Computed values

formula  symmetry  case  method  remark  result  experiment
Cu₅AuGe₅BO₁₈  P1  -  r2SCAN+U  -  density 3.96 g cm⁻³; ΔE vs. competing phases 77 meV/atom  -
scandium niobium oxide (ScNb₃O₆)  R3̄  -  r2SCAN meta-GGA  -  compression modulus 149 GPa  -
hafnium boride (Hf₅B₆)  Cmmm  -  r2SCAN meta-GGA  -  formation energy from the elements -0.86 eV atom⁻¹  -
intermetallic Ca₂PdAu  Fm3̄m  (110) facet, slab: large  RPBE  relaxed again to a volume 8% larger than its try's  RPBE adsorption energy of H -0.24 eV; E_ads of CO (RPBE) -0.70 eV; energy of adsorption of H minus that of CO using the Hammer–Hansen–Nørskov revised PBE (RPBE) functional 0.46 eV  -
Al₃BC  Pnma  H at an interstitial site (Hᵢ)  the study of a defect (r2SCAN, against HSE06's band edges)  -  defect formation energy for a midgap Fermi level, minimized over the allowed atomic chemical potentials 1.70 eV  -
YPd6Sn  Fm-3m  (211) surface  r2SCAN meta-GGA  -  surface energy σ 1.53 J/m2  -
intermetallic FeSn₄  P4/mmm  (101) facet  r2SCAN meta-GGA  -  surface energy σ 0.65 J/m2  -
intermetallic KPtGa₂  P2₁/c  (011) facet  r2SCAN+rVV10  perhaps lowered by a distortion  surface energy σ 0.57 J/m2  -
cesium barium oxide (CsBa₁₆O₁₆)  Cmmm  -  DFT (PBEsol)  -  V/N 26.3 Å3/atom  -
lithium strontium niobium oxide (LiSr₂Nb₅O₁₀)  P2₁  -  r2SCAN meta-GGA  -  density 5.81 g cm⁻³; cohesive energy 6.44 eV atom⁻¹  -
SiSe₂  I4̄2d  -  r2SCAN+rVV10  -  formation energy from the elements -0.50 eV atom⁻¹  SiSe2 (Ibam): formation enthalpy -180 kJ/mol (298 K, thermochemical tables)
beryllium mercury hydride (Be₆HgH₁₂)  R3̄  -  HSE06 hybrid DFT  -  computed electronic band gap 4.47 eV  -
TiTa₂Co₂CuInSn₂  Imm2  (110) facet, NM calculation  r2SCAN meta-GGA  -  surface energy σ 2.13 J/m2  -
magnesium tantalum sulfide (MgTa₆S₃)  I4/mmm  face: (0 0 1)  r2SCAN+rVV10  -  proportion of the equilibrium crystal habit covered by {001} faces 73 %  -
intermetallic LiThCu₄  Cmmm  (021) facet  r2SCAN meta-GGA  -  WF 3.36 eV  -
B₂AsP  Pna2₁  -  r2SCAN meta-GGA  -  formation energy from the elements -0.28 eV atom⁻¹  -
gold titanium oxide (AuTi₁₅O₃₂)  C2/m  -  r2SCANh  the magnetic order is undecided  max. atomic moment 0.37 μB; saturation magnetisation μ_0M_s 0.02 T  -
intermetallic ScCu  Cmcm  -  r2SCAN meta-GGA  -  formation energy from the elements -0.24 eV atom⁻¹  -
magnesium hafnium zirconium nitride (MgHfZr₄N₆)  Cmmm  -  r2SCAN meta-GGA  -  formation energy from the elements -1.85 eV atom⁻¹  -
tantalum niobium oxide (TaNbO₅)  Pnma  -  r2SCAN meta-GGA  -  compression modulus 186 GPa  -
Ca₆Sb₂Te₃  C2/m  -  r2SCAN+rVV10  -  density 3.67 g cm⁻³; ΔE vs. competing phases 135 meV/atom; cohesive energy 3.88 eV atom⁻¹  -
Ba16CuHf3O24  P-1  (011) surface  r2SCAN meta-GGA  -  surface energy σ 0.76 J/m2  -
SbSiTe₃  R3̄  -  HSE06+D3  -  V/N 29.8 Å3/atom  -
BeSc₂SiO₆  P2₁/c  -  r2SCAN meta-GGA  -  compression modulus 232 GPa  -
Cs2Ba3Mo3Re2O20  I41/a  -  r2SCAN meta-GGA  -  fully quasi-harmonic mean linear thermal expansivity at room temperature computed with r2SCAN 17.8 ppm/°C; fraction of the positive contribution to thermal expansion canceled by modes with negative Grüneisen parameters at room temperature (r2SCAN) 1 %  -
intermetallic TiIrGa₅  P4/mmm  -  r2SCAN meta-GGA  -  total magnetic moment per atom 0.00 μB per atom  -
wollastonite (CaSiO3)  P-1  N on O's site  the study of a defect (r2SCAN, against HSE06's band edges)  -  defect formation energy for a midgap Fermi level, minimized over the allowed atomic chemical potentials 1.69 eV  -
ordered SrNdGa₀.₇₅Al₀.₂₅O₄  P1  -  rev-vdW-DF2  4f levels left out  computed electronic band gap 3.65 eV  -
gadolinium oxide (GdO₂)  C2/m  -  r2SCAN+rVV10  -  max. atomic moment 6.85 μB; saturation magnetisation μ_0M_s 0.00 T; energy advantage of parallel spin alignment over the best alternative arrangement -3 meV per magnetic atom  -
intermetallic LaIr₂Ga₃  Cmcm  -  r2SCAN meta-GGA  -  minimum swap energy ΔE_swap over pairs of unlike atoms 1.59 eV  -
lutetium bismuth sulfide (Lu₃BiS₆)  P2₁/m  -  r2SCAN+rVV10  -  compression modulus 39 GPa  -
lithium vanadium oxide (LiV₇O₁₆)  Pm  -  r2SCAN+U  -  formation energy from the elements -2.38 eV atom⁻¹  -